Computed values

formula	symmetry	system	observed	functional	remark	result
YbCrTeO6	P-31c	-	-	r2SCAN+U	-	spin polarisation of a current along its best direction 0.0 %; largest altermagnetic splitting 0.00 eV; mean altermagnetic splitting 0.000 eV; lead of the best altermagnetic order over the best other -114.4 meV per magnetic atom
BaB2O3F2	P321	-	-	r²SCAN	-	volume 10.8 Å³/atom
Ba2CuO2Br2	P21/m	-	-	r2SCAN+rVV10	the magnetic order is undecided	largest atomic moment 0.56 μB; magnetisation 0.06 T; lead of parallel spins over the best other order -0.1 meV per magnetic atom
RbCoS2	I-42d	-	-	r²SCAN	-	volume 24.0 Å³/atom
NaAuTe2	P4/mbm	-	-	HSE06	-	calculated least direct gap 1.05 eV
bismuth platinum iodide (BiPtI)	F-43m	-	-	HSE06	-	calculated least direct gap 1.30 eV
PbTa2O6	R-3m	-	-	r²SCAN	-	net moment 0.00 μB/atom
AlB2-type MoB2	-	-	formation enthalpy -96.2 kJ/mol (hexagonal, 298 K)	PBE	-	energy of formation -0.29 eV/atom
Eu2Si2O7	C2/m	-	-	r²SCAN	-	bulk modulus 134 GPa
alpha-Li3BN2	-	-	volume 9.45 Å³/atom (diffraction)	r2SCANh	-	volume 9.2 Å³/atom
cesium aluminum vanadium fluoride (Cs2AlVF6)	I4/mmm	-	-	r²SCAN	-	energy of formation -3.10 eV/atom
KCl3	P2/m	-	-	HSE06	-	calculated band gap 3.18 eV
BaNiO2	Cmcm	element: Ni	-	PBEsol+U+V	-	mean U by linear response 10.12 eV; mean V to the ligands by linear response 1.05 eV; d share of the valence-band top by PBEsol+U+V 10 %
CsIn3As2Te2	I-4m2	-	-	r2SCAN+rVV10	-	shear modulus 19 GPa; Young's modulus 47 GPa
thallium cadmium telluride (Tl4CdTe3)	Ibam	-	-	r2SCAN+rVV10	-	volume 31.3 Å³/atom
copper cobalt sulfide (CuCo2S3)	Imm2	-	-	r²SCAN	-	density 4.44 g/cm³; energy above competing phases 32 meV/atom; cohesive energy 4.14 eV/atom; states at Fermi level 0.66 per eV per atom
MgAlSbSe	Pmn21	-	-	HSE06	-	calculated band gap 1.97 eV
yttrium scandium oxide (YScO3)	R32	-	-	r²SCAN	-	energy of formation -3.79 eV/atom
CsKV2F6	P63/mmc	-	-	r2SCAN+U	-	net moment 0.00 μB/atom
UOSe	P4/nmm	-	-	r2SCAN+rVV10	-	energy of formation -2.71 eV/atom
Ca-Pt-Cd compound Ca5Pt2Cd	I4/mcm	-	-	r²SCAN	-	density 5.22 g/cm³; cohesive energy 3.57 eV/atom; states at Fermi level 0.42 per eV per atom
Sc-Fe-Co compound Sc2Fe3Co	R-3m	-	-	r²SCAN	-	density 6.05 g/cm³; energy above competing phases -31 meV/atom; cohesive energy 4.71 eV/atom; states at Fermi level 0.32 per eV per atom
KNaNdNbO5	P4/nmm	-	-	r²SCAN	-	density 4.64 g/cm³; energy above competing phases -20 meV/atom
layered perovskite K2SrTa2O7	-	-	-	r2SCAN+rVV10	-	calculated least direct gap 3.04 eV